Calculated properties

* Ca6S5Te (C2/m): PET-OMAD-S (machine-learned potential) cell volume per atom 23.8 Å³/atom
* AgInTe2 (silver indium telluride) (P-4m2): PET-MAD-S 1.6 (machine-learned potential) cell volume per atom 34.0 Å³/atom; vs measured: AgInTe2 (I-42d): volume = 33.02 Å³/atom (diffraction)